Calculated properties

Within DFT-r2SCAN, Hf4Pt3Au [No. 6] is found to have a calculated density of 16.37 g/cc, a nearest-neighbor distance averaged over all atoms of 2.752 Å, a unit cell dimension a of 5.462 Å, a b lattice parameter of 4.298 Å, a cell length c of 6.808 Å and an angle β between the conventional lattice vectors a and c of 108.3 degrees. VMn8 [I4/mmm] was studied in DFT-PBEsol, where its calculated density equals 8.440 g/cc, its nearest-neighbor distance averaged over all atoms equals 2.397 Å, its unit cell dimension a equals 8.327 Å, its cell length c equals 2.783 Å and its ⟨d_NN⟩ (Mn site, 8-fold coordination) equals 2.406 Å. MnCo2Pb [No. 225] (-0.75% uniaxial strain along [001]) was studied in DFT-PBEsol, where its calculated density equals 11.69 g/cc, its nearest-neighbor distance averaged over all atoms equals 2.598 Å, its shortest Co nearest-neighbour distance equals 2.598 Å, its distance from cobalt to the furthest atom in its first coordination sphere equals 2.598 Å and its average Poisson strain equals 0.298 %. Within DFT-PBEsol, L12 AlCo3 (remark: doubtful) is found to have a calculated density of 7.697 g/cc, a nearest-neighbor distance averaged over all atoms of 2.496 Å and a ⟨d_NN⟩ (Al site, 12-fold coordination) of 2.496 Å. Within DFT-r2SCAN, tungsten diarsenide (WAs2) [No. 12] is found to have a calculated density of 11.21 g/cc, a nearest-neighbor distance averaged over all atoms of 2.522 Å, a unit cell dimension a of 8.453 Å, a b lattice parameter of 4.547 Å, a cell length c of 5.711 Å and an angle β between the conventional lattice vectors a and c of 115.8 degrees. Experimentally, WAs2 (C2/m) has a = 9.085, b = 3.318, c = 7.69 Å (powder, X-ray diffraction, on the paper's own axes). TiCd3 [Pmmn] was studied in DFT-r2SCAN, where its calculated density equals 8.013 g/cc, its nearest-neighbor distance averaged over all atoms equals 2.903 Å, its unit cell dimension a equals 4.616 Å, its b lattice parameter equals 5.963 Å, its cell length c equals 5.798 Å and its ⟨d_NN⟩ (Cd site, 12-fold coordination) equals 3.056 Å. Within DFT-r2SCAN, Mg2Pd6B [No. 225] (+1.5% uniaxial strain along [110]) is found to have a calculated density of 8.809 g/cc, a nearest-neighbor distance averaged over all atoms of 2.241 Å, a shortest Mg nearest-neighbour distance of 2.845 Å, a distance from magnesium to the furthest atom in its first coordination sphere of 2.893 Å and an average Poisson strain of -0.490 %. HfZr2MoN4 [No. 5] was studied in DFT-PBEsol, where its calculated density equals 9.474 g/cc, its nearest-neighbor distance averaged over all atoms equals 2.195 Å, its unit cell dimension a equals 6.361 Å, its b lattice parameter equals 12.61 Å, its cell length c equals 5.488 Å and its angle β between the conventional lattice vectors a and c equals 125.2 degrees. Si5Se5S [Cm] was studied in DFT-PBEsol, where its calculated density equals 4.362 g/cc, its nearest-neighbor distance averaged over all atoms equals 2.481 Å, its unit cell dimension a equals 6.411 Å, its b lattice parameter equals 11.02 Å, its cell length c equals 6.493 Å and its angle β between the conventional lattice vectors a and c equals 109.7 degrees. scheelite-type lead tungstate [No. 88] was studied in DFT-PBEsol, where its calculated density equals 8.499 g/cc, its nearest-neighbor distance averaged over all atoms equals 1.932 Å, its unit cell dimension a equals 5.465 Å, its cell length c equals 11.91 Å and its ⟨d_NN⟩ (Pb site, 8-fold coordination) equals 2.605 Å. In the lab, it shows a density of 8.24 g/cm³ (stolzite, tetragonal, 298 K) and a = 5.44, c = 12.01 Å (tetragonal). Within DFT-HSE06, Rb2MgBr2Cl2 [No. 139] is found to have a calculated density of 3.221 g/cc, a nearest-neighbor distance averaged over all atoms of 2.842 Å, a unit cell dimension a of 5.059 Å, a cell length c of 17.16 Å and a ⟨d_NN⟩ (Rb site, 9-fold coordination) of 3.530 Å. Sn4P5 [No. 12] was studied in DFT-PBEsol, where its calculated density equals 5.415 g/cc, its nearest-neighbor distance averaged over all atoms equals 2.639 Å, its unit cell dimension a equals 12.45 Å, its b lattice parameter equals 3.887 Å, its cell length c equals 8.932 Å and its angle β between the conventional lattice vectors a and c equals 116.6 degrees.